Computed values

Crystal; Symmetry; System; Functional; Remark; Result; experiment
Hf₄TiSnSiGeO₁₆; Pmmm; -; AM05; doubtful: the cell and its end members may not have kept one structure; mixing energy relative to Hf₄Sn₂SiGeO₁₆ and Hf₄Ti₂SiGeO₁₆ in the Pmmm structure 7.297 meV per atom; -
Cd₂ZnTe₃; I4̄m2; -; bond-order (force field); -; mean atomic volume 32 Å3/atom; -
GaAlO₃; Cm; -; GGA-PBEsol; -; computed E_gap 3.2 eV; GaAlO3 (alloy, R-3c): band gap = 6.45 eV (film, XPS energy-loss onset)
ordered ZnS₀.₅Se₀.₅; P3m1; (112̄0) surface plane, 7.8 Å film; PET-OMat-S+D3(BJ) (machine-learned potential); -; surface energy per unit area 0.5 J/m²; -
YScTa₂O₈; P2; neutral point defect Oᵢ, 24-atom cell, from the pure elements; DFT-LDA; doubtful: it includes the strain energy of another functional's geometry; formation enthalpy 0.5 eV; -
Ruddlesden-Popper Ba₂PbO₄; -; -; GGA-PBEsol; -; formation energy per atom -2.1 eV per atom; -
CdHg₃SeTe₃; Cm; -; r²SCAN; -; "mass per unit volume 7.190 g/cm³; avg. NN distance rNN 2.769 angstrom; a 16.95 angstrom; unit cell dimension b 4.575 angstrom; unit-cell parameter c 7.915 angstrom; angle between the a and c axes of the conventional cell 117.7 °"; -
ferroelectric LiTaO₃; R3c; neutral point defect Va_Ta, 40-atom cell; GGA-PBE; -; "total magnetic moment per cell 5 Bohr magnetons; highest spin magnetic moment among all atomic sites 0.821 Bohr magnetons"; -
ordered Zr₀.₅Ti₀.₅O₂; I4₁/a; (001) surface plane, 10.4 Å film; GGA-PBEsol; -; VBM depth below vacuum 7.4 eV; -
PdCrO₂ delafossite; -; neutral point defect Va_Pd, 28-atom cell; GGA-PBE; not the ground state; "mean outward relaxation of the nearest neighbours around the defect 0.088 angstrom; largest displacement of a host atom 0.088 angstrom"; -
ordered Sn₀.₅Ge₀.₅O₂; Pmmm; -; r²SCAN; -; "a 3.050 angstrom; unit cell dimension b 6.499 angstrom; unit-cell parameter c 6.545 angstrom; mass per unit volume 6.536 g/cm³; avg. NN distance rNN 1.947 angstrom; average distance from Ge to its 6 nearest neighbors 1.953 angstrom"; -
InGa₃As₂Sb₂; P3m1; (112̄0) surface plane, 6.4 Å film; r²SCAN; -; computed direct gap Eg,dir 0.656 eV; -
Ga₂Al₃P₂As₃; Imm2; (100) surface plane, 8.0 Å film; HSE06+D3(BJ); -; electron affinity 3.9 eV; -
Fe₂Co; Fmmm; (100) surface plane, 5.6 Å film; GGA-PBEsol; -; "DOS near EF (about ±0.2 eV) 1.133 states/eV per atom; near-EF spin polarization -53.94 %; highest spin magnetic moment among all atomic sites 2.853 Bohr magnetons"; -
HgZnSSe; R3m; (112̄0) surface plane, 8.1 Å film; GGA-PBEsol; -; computed E_gap 1.2 eV; -
NiZnSn₈; C222; -; GGA-PBE; -; compression modulus 50 GPa; -
BaNCSCl; P21/m; (010) surface, 9.3 Å film; HSE06@PBE; -; computed direct gap Eg,dir 5.337 eV; -
HfSi₂N₄; R3m; -; DFT-LDA; doubtful: it includes the strain energy of another functional's geometry; formation energy per atom -1.5 eV per atom; -
TiNbAlC; P-6m2; Si substituting for Al (next to 6 Al and 6 Nb), 1 in 8; r²SCAN; -; DOS near EF (about ±0.4 eV) 0.358 states/eV per atom; -
TiNbSi₄; F222; (110) surface plane, 8.3 Å film; GGA-PBEsol; -; surface energy per unit area 2.7 J/m²; -
Bi₄SSe₃Te₂; C2/m; 2D form, 1 layer; PBE+D3(BJ); -; formation energy per atom -0.3 eV per atom; -
ScTaFeCo; P4mm; (110) surface plane, 4.3 Å film; r²SCAN; -; "DOS near EF (about ±0.2 eV) 0.797 states/eV per atom; highest spin magnetic moment among all atomic sites 2.227 Bohr magnetons"; -
WCSe; Pmn2₁; 2D form, 2 layers; DFT-LDA; -; DOS near EF (about ±0.2 eV) 0.347 states/eV per atom; -
SnGe₂S₃; P3m1; (112̄0) surface plane, 3.8 Å film; GGA-PBE; -; VBM depth below vacuum 4.9 eV; -
ordered Ge₀.₅Si₀.₅O₂; P4̄2₁m; (001) surface plane, 11.2 Å film; PBE+D3; doubtful: it includes the strain energy of another functional's geometry; surface energy per unit area 2.6 J/m²; -
GaAlNP; P3m1; (112̄0) surface plane, 5.2 Å film; optB86b-vdW; doubtful: it includes the strain energy of another functional's geometry; surface energy per unit area 0.9 J/m²; -
graphite (C); P63/mmc; sheet, 3 layers; rev-vdW-DF2; -; "avg. NN distance rNN 1.424 angstrom; geometric thickness (center to center of the outermost atoms) 6.646 angstrom; average interlayer spacing 3.323 angstrom"; -
NiAgAl₂; R3m; (112̄0) surface plane, 8.6 Å film; MACE-MPA-0 (machine-learned potential); -; surface energy per unit area 1.1 J/m²; -
Ni₃Cu₂Al₅; P4/mmm; -; PET-OMat-S (machine-learned potential); -; mean atomic volume 12 Å3/atom; -
Na3AgIn2; Fd-3m; -; DFT-LDA; -; DOS near EF (about ±0.4 eV) 0.329 states/eV per atom; -
NiAs-type CrTe; P6₃/mmc; (101̄0) surface plane, 7.0 Å film; revPBE; -; total magnetic moment per atom 2.0 Bohr magnetons per atom; -
Mg₂Zn₅CdO₈; P1; -; MACE-MPA-0 (machine-learned potential); -; formation energy per atom -1.8 eV per atom; -